Task: estimate the AM05 result for Al2B3N5 (I-4m2) (at 2 GPa).
Answer: calculated band gap 2.38 eV

Q: What does HSE06 give for Ga2SSe2 (I41md)?
A: The calculated band gap is 2.82 eV.

Q: What does SG4 give for tetragonal Ge1 Mg2 Pt1 Sr1 (I4mm, No. 107)?
A: The calculated band gap is 0.00 eV.

Q: What does HSE03 give for γ-MoC (P-6m2) (+2% biaxial strain in the (0001) plane)?
A: The calculated band gap is 0.00 eV.
In experiments on unstrained MoC (NaCl type, Fm-3m), the band gap is 0 eV (a metal, no gap).

Task: estimate the PBEsol result for tetragonal Be1 Ge2 Mg1 P4 (I4̄, No. 82) (under biaxial strain of -2.4% in the (001) plane).
Answer: calculated band gap 0.94 eV

Q: What does HSE06 give for cubic Nb1 Rh3 (Pm3̄m, No. 221) (biaxially strained by +3% in the (110) plane, cell otherwise fixed)?
A: The calculated band gap is 0.00 eV.

Task: estimate the rVV10 result for triclinic F4 Mo1 N2 (P1̄, No. 2) (pressure: 4 GPa).
Answer: calculated band gap 0.00 eV

Task: estimate the PBEsol result for Mg4CdO5 (C2/m).
Answer: calculated band gap 2.70 eV

Q: What does SG4 give for stannite Cu₂ZnGeTe₄ (ε_[100] = +1.5%, uniaxial)?
A: The calculated band gap is 0.00 eV.

Task: estimate the HISS result for monoclinic Ge1 Sn1 (Cm, No. 8) (with the lattice vectors of AlGe).
Answer: calculated band gap 0.00 eV

Task: estimate the PBEsol result for cubic Cd4 Ge1 O8 Si1 (F4̄3m, No. 216) (with the lattice vectors of Zn₄SiGeO₈).
Answer: calculated band gap 2.03 eV

Q: What does MS-B86bl give for tetragonal Cu2 Ni1 Sn1 (P4/mmm, No. 123)?
A: The calculated band gap is 0.00 eV.

Q: What does r2SCAN+rVV10 give for monoclinic O5 Pb1 Ti2 (C2, No. 5) (with the lattice vectors of BaTi₂O₅)?
A: The calculated band gap is 2.60 eV.

Task: estimate the RS-DDH+SOC result for monoclinic Ca1 Ge1 K2 S4 Sn1 (Cm, No. 8).
Answer: calculated band gap 1.67 eV

Task: estimate the HSE06 result for AuBi3O6 (P2/m).
Answer: calculated band gap 2.41 eV

Q: What does HSE06 give for BeZn5S4Se2 (P3m1)?
A: The calculated band gap is 2.98 eV.

Task: estimate the r2SCAN+D4 result for triclinic Ag1 Cd1 Ga1 Te3 (P1, No. 1).
Answer: calculated band gap 0.31 eV

Task: estimate the PBEsol result for tetragonal Mo2 Nb3 Pd1 (P4/mmm, No. 123).
Answer: calculated band gap 0.00 eV

Task: estimate the TASK result for ReO3-type WO₃ (+4.5% shear, axes [001] and [110]).
Answer: calculated band gap 1.31 eV
In experiments on WO3 (P21/c), the band gap is 2.7 eV (n-type).

Task: estimate the HSE06 result for CaAg2 (Imma) (+3% biaxial strain in the (010) plane, other dimensions held).
Answer: calculated band gap 0.00 eV

Q: What does PBEsol give for monoclinic Al2 In2 N3 Sb1 (Cm, No. 8)?
A: The calculated band gap is 0.00 eV.

Q: What does evGW@r2SCAN give for monoclinic Cd1 O2 S2 Zn3 (C2, No. 5) (under biaxial strain of +3% in the (001) plane)?
A: The calculated band gap is 2.43 eV.

Q: What does HSE06 give for hexagonal Ga1 Ti3 (P6₃/mmc, No. 194) (with the lattice vectors of Ti₃Sn)?
A: The calculated band gap is 0.00 eV.

Task: estimate the r2SCAN+SOC result for CaCo3B (Pm-3m).
Answer: calculated band gap 0.00 eV

Task: estimate the HISS+SOC result for monoclinic Cu2 Hf1 Se3 (C2/m, No. 12).
Answer: calculated band gap 1.51 eV

Q: What does TM give for trigonal H6 Ir1 Na1 Sr1 (P3m1, No. 156)?
A: The calculated band gap is 2.59 eV.

Q: What does PBEsol give for triclinic Ge1 O4 Si1 (P1, No. 1)?
A: The calculated band gap is 4.26 eV.

Task: estimate the BEEF-vdW result for Ti4TaV3Mn2 (Amm2).
Answer: calculated band gap 0.00 eV

Q: What does WC give for hexagonal Au2 Ta1 (P6₃/mmc, No. 194) (with the lattice vectors of TaRh₂)?
A: The calculated band gap is 0.00 eV.

Q: What does evGW@r2SCAN give for monoclinic HfO₂?
A: The calculated band gap is 6.43 eV.
When it is measured, the band gap is 5.31 eV (monoclinic, powder, 300 K, diffuse reflectance).

Task: estimate the HSE06 result for tetragonal Hg1 Te5 Zn4 (I4̄m2, No. 119) (pressure: 2 GPa).
Answer: calculated band gap 1.71 eV

Q: What does HSE06 give for orthorhombic B3 N1 P2 (Imm2, No. 44) (ε_[001] = +2.4%, uniaxial)?
A: The calculated band gap is 1.58 eV.